Calculated properties

cubic SrAuBi (space group F-43m) by DFT-PBEsol -> cell volume per atom 29.3 A^3/atom [expt.: SrAuBi (P63/mmc): volume = 28.80 Å³/atom (diffraction)]